DFT results

Hf2ZrCN2 in I4/mmm, no. 139; PBE+rVV10L; mean density of states in a window of roughly ±0.2 eV centred on E_F 0.252 states/eV per atom
Y2Zn17 in R-3m, no. 166; r²SCAN; a-axis lattice constant 8.875 angstrom; cell parameter along the c axis 12.96 angstrom; theoretical density 7.265 g/cm3; nearest-neighbor distance averaged over all atoms 2.595 angstrom; average distance from Y to its 19 nearest neighbors 3.247 angstrom; vs lab value: a = 8.972, c = 13.141 Å (diffraction)
Janus PtSSe, iodine on the sulfur site (I_S), 1 in 9; PBE+D3(BJ); mean density of states in a window of roughly ±0.4 eV centred on E_F 0.245 states/eV per atom
GaAlS3 in R-3, no. 148, silicon on the gallium site (Si_Ga), 12.5% Si; GGA-PBEsol; a-axis lattice constant 6.064 angstrom; cell parameter along the c axis 16.46 angstrom; average bond length at the dopant site (6 nearest neighbors) 2.402 angstrom; volumetric strain based on volume per atom -0.132 %
KNaH2 in P4/mmm, no. 123, (110) surface plane, 15.4 Å film; optB88-vdW; calculated direct band gap 3.033 eV
MoSiC2 in P63mc, no. 186, (11-20) surface plane, 6.2 Å film; GGA-PBE; work function Φ 4.75 eV
Sn4As3 in R-3m, neutral Sn interstitial, 28-atom cell; r²SCAN (remark: doubtful); mean density of states in a window of roughly ±0.4 eV centred on E_F 0.268 states/eV per atom
SnSi7C8 in Pm, no. 6, neutral missing silicon atom (v_Si) (site 7 of 7), 32-atom cell; GGA-PBEsol; calculated largest eigenvalue gap in the neighborhood of the Fermi level 0.375 eV; calculated E_LUMO − E_HOMO 0.119 eV
ScAgGe in P-62m, (10-10) surface, 3.9 Å film; r²SCAN; nearest-neighbor distance averaged over all atoms 2.664 angstrom; slab thickness d between the centres of the outermost atoms 3.136 angstrom; closest atom–atom distance 2.588 angstrom
GeSi3 in P2/m, no. 10; revPBE; formation enthalpy 0.03 eV atom⁻¹
C11b WSi2, (110) surface plane, 11.4 Å film; GGA-PBE; nearest-neighbor distance averaged over all atoms 2.550 angstrom; slab thickness d between the centres of the outermost atoms 9.222 angstrom; closest atom–atom distance 2.511 angstrom
face-centered cubic Ti; PET-OMat-S (machine-learned potential); VRH shear modulus G 34.32 GPa; isotropic Young's modulus in the Voigt–Reuss–Hill (VRH) scheme 90.83 GPa; second-order elastic constant C11 116.2 GPa; second-order elastic constant C12 70.32 GPa; second-order elastic constant C44 44.94 GPa; ν (Hill average) 0.323; vs lab value: Ti (P63/mmc): shear modulus = 44.8 GPa (99.0% Ti), Young's modulus = 110 GPa (approximate); Ti (hcp, P63/mmc): Poisson's ratio = 0.34